In the lab, Al0.75Ga0.25N (alloy, wurtzite, P63mc) shows a band gap of 5.25 eV (film, 300 K, deep-UV photoluminescence). DFT (PBEsol) gives GaAl3N4 (space group R3m) (+2% (0001) biaxial strain, out-of-plane dimension fixed) a calculated E_g^dir of 2.861 eV.
When In0.5Ga0.5N (alloy, wurtzite, P63mc) is measured, the band gap is 1.75 eV (film, 295 K, optical absorption). DFT-LDA gives InGaN2 (space group I-42d) ((001) in-plane biaxial strain of -1%) a calculated E_g^dir of 0.484 eV.
TPSSh predicts that HgZn3Se2Te2 (space group P3m1) has a calculated E_g^dir of 0.435 eV.
HSE06 hybrid DFT predicts that Sc2InN3 (space group P-3m1) ((0001) in-plane biaxial strain of -3.6%) has a calculated E_g^dir of 3.011 eV.